Calculated properties

Task: estimate the SevenNet-0 (machine-learned potential) result for the barium strontium zirconium sulfide BaSrZr2S6 in P-6m2, #187.
Answer: E_form -1.70 eV/atom

Q: What does WC give for Cu2GaAlO4 in P-3m1 (-3% biaxial strain in the (0001) plane)?
A: The calculated band gap is 1.42 eV.
Measurements on unstrained CuAl0.5Ga0.5O2 (alloy, R-3m) find a band gap of 2.84 eV (optical absorption).